Computed values

Compound & Space group & System & Method & Remark & Result & observed \\
\hline
zirconium hafnium oxide (Zr$_3$HfO$_8$) & I$\bar{4}$2m, No. 121 & - & MACE-MPA-0+D3(BJ) (machine-learned potential) & - & volume per atom 11.4 A^3/atom & - \\
Ga$_3$Te$_2$S & P$\bar{3}$m1, No. 164 & ordered, space group P$\bar{3}$m1, 17% unlike pairs & DFT (LDA) & - & near-Fermi-level density of states (DOS, window half-width ≈ 0.4 eV) 0.386 states/eV per atom & - \\
cesium copper titanium selenide (Cs$_2$Cu$_2$TiSe$_4$) & P4$_2$/mcm, No. 132 & - & DFT-HSE06 & - & calculated E$_g$ 2.23 eV & - \\
GeSi4C5 & I-4m2 & +1.6% biaxial strain in the (001) plane & PET-OMat-S (machine-learned potential) & - & E$_{strain}$ 6.476 meV atom⁻¹; mean biaxial stress (tension positive) 5.991 GPa & - \\
Al$_4$PAs$_2$Sb & Cm, No. 8 & - & DFT-r2SCAN & - & volume per atom 23.8 A^3/atom & - \\
tungsten molybdenum oxide (W$_3$MoO$_{12}$) & Pmm2, No. 25 & +1.6% equibiaxial strain in (001) & DFT-r2SCAN & - & E$_{strain}$ 9.895 meV atom⁻¹; mean biaxial stress (tension positive) 7.095 GPa & - \\
copper gallium aluminum selenide (Cu$_2$GaAlSe$_4$) & I$\bar{4}$, No. 82 & +3% uniaxial strain parallel to [100] & DFT (LDA) & - & hole effective mass m$_h$* harmonically averaged over directions 0.150 m_0 & - \\
gallium aluminum nitride (Ga$_2$AlN$_3$) & P3m1, No. 156 & - & r2SCAN+D4 & - & calculated minimum direct band gap 2.843 eV & Ga2AlN3 (alloy, P63mc): band gap = 4.09 eV (film, photoluminescence peak) \\
KScSTe & R3m, No. 160 & +1.5% axial strain along [11$\bar{2}$0] at fixed cross-section & DFT-PBE & - & average nearest-neighbor distance 2.868 Å; minimum first-shell distance around S 2.665 Å; longest S–neighbour distance in the first coordination sphere 2.691 Å & - \\
AlB3As4 & Imm2 & - & GFN1-xTB (tight binding) & doubtful: it relaxed to a cell whose proportions differ from the given one's by over 8% & near-Fermi-level density of states (DOS, window half-width ≈ 0.2 eV) 0.188 states/eV per atom & - \\
InBP$_2$ & P$\bar{4}$m2, No. 115 & - & PW91 & without LO-TO splitting & ω$_{max}$(Γ) 630 cm⁻¹ & - \\
tetragonal silicon(IV) sulfide & - & +0.8% equibiaxial strain in (001) & GW (G0W0@PBE) & - & calculated E$_g$ 4.67 eV & - \\
NbCd intermetallic & Pmma, No. 51 & - & TPSS & doubtful: it includes the strain energy of another functional's geometry & enthalpy of formation 0.20 eV per atom & - \\
SrPbHfTiO6 & Pmmm & - & DFT-PBE & - & enthalpy of formation -2.79 eV per atom & - \\
fergusonite lutetium orthotantalate & C2/c, No. 15 & - & DFT-r2SCAN & - & closest interatomic contact involving tantalum 1.868 Å & - \\
Se & C2/m & - & DFT-r2SCAN & - & a-axis length 6.943 Å; cell length b 3.815 Å; unit-cell parameter c 5.198 Å; volumetric mass density 5.721 g cm⁻³; average nearest-neighbor distance 2.642 Å; lattice parameter β (conventional cell) 92.56 deg & Se (α, blue, hexagonal, P3121): density = 4.79 g/cm³ (293 K) \\
Sc$_2$ZnSn intermetallic & P4/mmm, No. 123 & - & DFT-PBE & - & near-Fermi-level density of states (DOS, window half-width ≈ 0.2 eV) 0.616 states/eV per atom; average v$_F$ 3.162 10⁵ m/s & - \\
strontium yttrium iron oxide (Sr$_2$YFe$_3$O$_8$) & P4/mmm, No. 123 & - & PBE+U & - & total magnetic moment per atom 0.00 μ_B/atom & - \\
hafnium titanium ruthenium oxide (HfTiRu$_2$O$_8$) & P2/m, No. 10 & +2.4% axial strain along [100] at fixed cross-section & DFT-PBEsol & doubtful: the average over energy may be far from the value at the Fermi level itself, and can even change the other way & near-Fermi-level density of states (DOS, window half-width ≈ 0.4 eV) 0.654 states/eV per atom & - \\
WMoSe$_2$Te$_2$ & P2$_1$/m, No. 11 & - & PBE+D3(BJ) & - & enthalpy of formation -0.32 eV per atom & - \\
titanium tantalum carbide (Ti$_3$Ta$_5$C$_4$) & P3m1, No. 156 & - & DFT-PBE & - & volume per atom 13.5 A^3/atom & - \\
SnSi2Ge3 & P3m1 & -0.5% uniaxial strain along [0001] & GFN1-xTB (tight binding) & without LO-TO splitting & ω$_{max}$(Γ) 352 cm⁻¹ & - \\
Zn4Sn2SiGeN8 & P1 & - & PBE0@PBE & - & calculated minimum direct band gap 3.045 eV & - \\
indium copper oxide (In$_3$Cu$_5$O$_4$) & Pm, No. 6 & under an applied pressure of 4.5 GPa & DFT-PBE & - & volume per atom 15.0 A^3/atom & - \\
gallium aluminum antimonide (Ga$_2$AlSb$_3$) & Imm2, No. 44 & under an applied pressure of 4.5 GPa & PET-MAD-S 1.6+D3(BJ) (machine-learned potential) & without LO-TO splitting & ω$_{max}$(Γ) 351 cm⁻¹ & - \\
TiReS$_2$Se$_2$ & Pm, No. 6 & -1% equibiaxial strain in (001) & DFT (LDA) & - & near-Fermi-level density of states (DOS, window half-width ≈ 0.4 eV) 0.466 states/eV per atom & - \\
YSc2Al2N5 & R3m & R3m order with 10% unlike pairs & DFT-PBEsol & - & volume per atom 10.6 A^3/atom & - \\
rock-salt lead monoselenide & - & - & GW (G0W0@PBE) & - & calculated E$_g$ 0.78 eV & band gap = 0.26 eV (NaCl type, at L) \\
barium iron hafnium oxide (BaFe$_2$HfO$_6$) & P4/mmm, No. 123 & - & DFT-PBEsol & - & volumetric mass density 8.234 g cm⁻³; average nearest-neighbor distance 2.012 Å; a-axis length 3.756 Å; unit-cell parameter c 7.484 Å; avg. NN distance at the Fe site (6 neighbors) 1.896 Å & - \\
olivine lithium iron(II) phosphate & - & - & PET-OMat-S (machine-learned potential) & - & volume per atom 10.8 A^3/atom & volume = 10.39 Å³/atom (293 K, diffraction) \\
CuFeOTe & P4/nmm, No. 129 & - & rev-vdW-DF2 & - & calculated E$_g$ 0.00 eV & - \\
titanium nickel silicide (Ti$_3$NiSi$_4$) & Pmc2$_1$, No. 26 & +1% equibiaxial strain in (001) & DFT-PBE & - & volume per atom 14.5 A^3/atom & - \\